Q: What does PET-OMat-S+D3(BJ) (machine-learned potential) give for chalcopyrite copper aluminium disulphide (ε_[001] = -1%, uniaxial)?
A: The E_strained − E_unstrained is 0.334 meV/atom and the uniaxial stress (+ tensile, − compressive) is -0.578 GPa.

Q: What does r2SCAN+D3(BJ) give for ZrSnS2Se2 (P3m1)?
A: The formation enthalpy is -1.1 eV per atom.

Task: estimate the SevenNet-l3i5 (machine-learned potential) result for MoSn2 (P6222, no. 180) (+0.8% biaxial strain parallel to (0001)) (remark: doubtful: it relaxed to a cell whose proportions differ from the given one's by over 8%).
Answer: lowest zone-centre optic mode frequency (negative when imaginary) -94.21 cm⁻¹

Task: estimate the r²SCAN result for VMoN2 (P-3m1, no. 164) (remark: doubtful: the cell's symmetry or starting geometry may have kept it from a lower structure).
Answer: density of states within about 0.4 eV of the Fermi energy 0.458 states/eV per atom

Q: What does PET-OMat-S+D3(BJ) (machine-learned potential) give for GeHf2N4 (Pm, no. 6)?
A: The lowest zone-centre optic mode frequency (negative when imaginary) is -147.4 cm⁻¹.

Task: estimate the DFT-LDA result for zincblende scandium(III) nitride (remark: without LO-TO splitting).
Answer: top zone-centre optical mode 519 cm⁻¹
Experiment gives ScN (Fm-3m) a highest zone-centre phonon of 340.7 cm⁻¹ (film, spectroscopic ellipsometry).

Task: estimate the GGA-PBE result for CoNi2GeAl2 (P4mm, no. 99) (ε_[110] = +2.4%, uniaxial).
Answer: magnetization M 0.1 μB/atom

Task: estimate the revPBE result for a two-dimensional (2D) nanosheet of GeSSe (same cell size and shape as SnSSe).
Answer: electron affinity (EA) 5.9 eV

Task: estimate the GGA-PBE result for tantalum dioxide fluoride (P42/mmc, no. 131) (+1.5% biaxial strain parallel to (001)).
Answer: a-axis lattice constant 4.037 angstrom, unit cell dimension c 7.754 angstrom, D_calc 6.095 g cm⁻³, mean distance to the closest neighbouring atom 1.979 angstrom, distance from oxygen to the closest atom in its first coordination shell 1.939 angstrom and longest center-to-vertex distance in the O coordination polyhedron 2.019 angstrom

Q: What does GGA-PBEsol give for chromium disulfide (P-3m1, no. 164)?
A: The magnetization M is 0.7 μB/atom.

Q: What does r²SCAN give for Cs4CdPb3Br12 (Im-3m)?
A: The a-axis lattice constant is 11.68 angstrom, the D_calc is 4.637 g cm⁻³, the mean distance to the closest neighbouring atom is 3.122 angstrom, the distance from cesium to the closest atom in its first coordination shell is 4.129 angstrom and the longest center-to-vertex distance in the Cs coordination polyhedron is 4.131 angstrom.

Q: What does GGA-PBEsol give for Ni3Ag2CuSn2 (Pm) (+0.5% biaxial strain in the (010) plane)?
A: The a-axis lattice constant is 5.355 angstrom, the b-axis length is 4.270 angstrom, the unit cell dimension c is 5.427 angstrom, the D_calc is 9.887 g cm⁻³, the mean distance to the closest neighbouring atom is 2.574 angstrom and the distance from copper to the closest atom in its first coordination shell is 2.580 angstrom.

Task: estimate the rev-vdW-DF2 result for Ge4S2SeTe (Pm, no. 6) (+1% biaxial strain parallel to (001)).
Answer: average volume per atom 24 Å³ per atom

Q: What does GGA-PBE give for Pb5S2Se2Te (I4mm, no. 107) (ordered, space group I4mm, 20% unlike pairs)?
A: The average volume per atom is 31 Å³ per atom.

Task: estimate the SevenNet-0 (machine-learned potential) result for Zr4InAlC2 (P-6m2, no. 187).
Answer: formation enthalpy -0.7 eV per atom

Task: estimate the GGA-PBE result for NiMn2Te4 (Fd-3m, no. 227) (remark: doubtful).
Answer: average volume per atom 25 Å³ per atom